First-principles data

CsMnSb in P4/nmm, No. 129 by DFT (r2SCAN) => volume 35 Å³/atom
GeSi in Pmm2, No. 25, +3% (001) biaxial strain by DFT (PBE) => volume 23 Å³/atom
Ge3Si in R3m, No. 160, -1.2% (11-20) biaxial strain by DFT (PBE) => energy relative to the unstrained cell 3.348 meV/atom, mean in-plane stress, positive in tension -1.984 GPa
Ge7S3Se4 in R3m, No. 160, 14% unlike-species pairs, R3m ordering by DFT (PBE) => calculated smallest direct gap 0.540 eV
O6Pb2SnTi in P4/mmm, No. 123 by hybrid DFT (HSE06) => calculated band gap 3.0 eV
HfO8Zr3 in P-4m2, No. 115 by SevenNet-0+D3(BJ) (machine-learned potential) => formation energy -3.5 eV/atom
B2 ruthenium aluminide in Pm-3m, No. 221, at the lattice parameters of RuGa by DFT (PBE) => elastic constant C44 115.3 GPa, Poisson's ratio (Hill average) 0.272, longitudinal speed of sound in a polycrystal 6.406 km/s, transverse speed of sound in a polycrystal 3.583 km/s, elastic Debye temperature 494.0 K [measured: unstrained RuAl (Pm-3m): Poisson's ratio = 0.28 (polycrystal, experimental column of Table 8)]
BaHf2O6Sr in P4/mmm, No. 123 by DFT (PBEsol) => formation energy -3.5 eV/atom
NaCl-type cupric oxide by LDA (VWN) => density of states within about 0.2 eV of the Fermi level 0.734 states/eV per atom, mean Fermi velocity 4.646 10⁵ m/s
KLiTa2O6 in R3, +1.5% biaxial strain in the (0001) plane by SevenNet-l3i5 (machine-learned potential) => volume 13 Å³/atom
KO6ScTi2 in Pmm2, No. 25, under 5 GPa by DFT (PBEsol) => longest distance from K to its first shell of neighbours 3.120 Å, change in volume -4.136 %
Nd2CuO4 (neodymium cuprate) in I4/mmm, No. 139 by DFT (r2SCAN) (remark: doubtful) => density of states within about 0.2 eV of the Fermi level 0.143 states/eV per atom, spin polarisation near the Fermi level 16.06 %
rock-salt ZnO in Fm-3m by DFT (PBE) => volume 10 Å³/atom [measured: ZnO (P63mc): volume = 11.90 Å³/atom (293 K, diffraction)]
Pb4SSe2Te in C2/m, No. 12, +2% [010] uniaxial strain, lateral dimensions fixed by DFT (PBEsol) (remark: doubtful: the gap is so narrow that the bands may be inverted) => electron effective mass 0.12 m_e
CN3Ti8 in C222, No. 21, +3% (001) biaxial strain by DFT (PBE) => density of states within about 0.4 eV of the Fermi level 0.513 states/eV per atom
wurtzite gallium nitride, +1% (0001) biaxial strain by SevenNet-l3i5 (machine-learned potential) => volume 12 Å³/atom [measured: unstrained GaN (P63mc): volume = 11.52 Å³/atom (diffraction)]